Simulation summary

PBEsol+D3 predicts that Cs₂SrCdCl₆ in Fm3̄m, No. 225 ((110) biaxial strain, ε = -0.8%) has a volume of 31 Å³/atom.
SOGGA predicts that TiCuZn in P4mm has a volume of 14 Å³/atom.
PET-OMat-S (machine-learned potential) gives β-Nb₂N a volume of 14 Å³/atom.
GGA-PBEsol predicts that ordered In₀.₆Ga₀.₄P₀.₄Sb₀.₆ in R3m, No. 160 (+1% [0001] uniaxial strain) has a volume of 29 Å³/atom.
Experimentally, unstrained CdS (F-43m) has a volume of 24.81 Å³/atom (diffraction). r2SCAN-L predicts that zinc-blende CdS in F4̄3m, No. 216 ((110) biaxial strain, ε = -1%) has a volume of 25 Å³/atom.
r²SCAN gives RbTl2CO3F in P21/m a volume of 19 Å³/atom.
r2SCAN-L predicts that Sc₃GeSe₂ in Immm, No. 71 has a volume of 21 Å³/atom.
HISS predicts that InB₃As₂Sb₂ in R3m, No. 160 has a volume of 19 Å³/atom.
GGA-PBEsol predicts that Sr₂HgMoO₆ in I4/m, No. 87 has a volume of 14 Å³/atom.
PBEsol+D3(BJ) predicts that ordered Cd₀.₂₅Mg₀.₇₅S in Pmm2, No. 25 has a volume of 22 Å³/atom.
PET-OMAD-S+D3(BJ) (machine-learned potential) gives CSe2 in Cmce (at 3 GPa) (remark: doubtful: it relaxed to a cell whose proportions differ from the given one's by over 8%) a volume of 21 Å³/atom.
rMS-RPBEl gives La₃O₄Br in P4/mmm, No. 123 a volume of 21 Å³/atom.
GGA-PBEsol predicts that Al2B3N4P in Imm2 has a volume of 9 Å³/atom.
r²SCAN predicts that ordered BeSe₀.₄Te₀.₆ in I4̄m2, No. 119 (at 12 GPa) has a volume of 18 Å³/atom.
SOGGA gives Pd₄AuSn in C2/m, No. 12 a volume of 16 Å³/atom.
PET-OMat-S (machine-learned potential) gives LiZrIrGe in F4̄3m, No. 216 a volume of 16 Å³/atom.